First-principles data

crystal; space group; case; expt.; theory; remark; result
cubic ZrRuNiIn; F-43m; -; -; DFT (r2SCAN); -; lattice parameter a 6.381 Å
tetragonal Cu6TaVTe8; P-4m2; -; -; DFT (PBEsol); -; "polycrystalline shear modulus in the Voigt-Reuss-Hill approximation 22.41 GPa; Young's modulus E in the Hill approximation 55.67 GPa; C11 66.26 GPa; C12 21.12 GPa"
Nb3N2; R-3c; neutral H interstitial, 40-atom cell, Nb-rich; -; DFT (r2SCAN); -; energy of formation 0.09 eV
Cd4PbSn3S8; Pmm2; -; -; DFT (r2SCAN); -; V/N 22.8 Å3/atom
YPO4; P6222; -; YPO4 (I41/amd): volume = 11.87 Å³/atom (diffraction); DFT (PBEsol); -; V/N 20.4 Å3/atom
orthorhombic magnesium silicon nitride; -; F_N defect (site 2 of 2), substituted fraction x = 1/16; undoped MgSiN2 (wurtzite-type superstructure, orthorhombic, Pna21): band gap = 5.6 eV (powder, X-ray absorption and emission spectroscopy); GW (G₀W₀@r2SCAN); -; "calculated largest energy gap near the Fermi level 4.361 eV; calculated E_gap (HOMO-LUMO) 4.361 eV"
tetragonal Sc2TaNbGe2; P-4m2; -; -; DFT (PBEsol); doubtful: the cell is unstable against strain in DFT; "C11 119.8 GPa; C12 174.5 GPa; C13 73.76 GPa; C33 249.0 GPa; C44 65.68 GPa"
HfTi2VSe8; P2/m; sheet, 2 layers; -; r2SCAN+D3(BJ); -; net magnetization 0.10 μ_B/atom
monoclinic Hf3Zr2CN4; C2/m; neutral C_N defect (next to 6 Hf), 30-atom supercell, referenced to the pure elements; -; hybrid DFT (HSE06); doubtful: it includes the strain energy of another functional's geometry; energy of formation 0.93 eV
BaAl2Te4; P4/nbm; (101) surface, 5.2 Å film; -; DFT (PBEsol); -; IP 5.06 eV
Sr3Ga2Al2; C2/m; Cd substituting for Al, 1 in 8; -; HISS; -; average DOS within approximately ±0.4 eV of the Fermi level 0.470 states/eV per atom
monoclinic bismuth niobate (BiNbO4); C2/c; (010) slab, film thickness 11.2 Å; BiNbO4 (P-1): optical gap = 3.36 eV (at an unstated temperature, by diffuse reflectance, on a polycrystal); HISS+SOC; -; calculated minimum vertical band gap 3.997 eV
orthorhombic FeCo5Ni12 (010); Cmmm; film thickness 10.5 Å; -; DFT (PBEsol); -; work function 4.84 eV
rhombohedral Sc2AsO; R-3m; Cl_O defect, x_Cl = 25%; -; DFT (r2SCAN); -; average DOS within approximately ±0.4 eV of the Fermi level 0.384 states/eV per atom
cubic hafnium dodecaboride (HfB12); Fm-3m; -; -; HSEsol; -; average DOS within approximately ±0.4 eV of the Fermi level 0.083 states/eV per atom
monoclinic Mg5P8; C2/m; Ca_Mg defect (site 3 of 3), substituted fraction x = 1/10; -; hybrid DFT (HSE06); -; energy of substitution -1.12 eV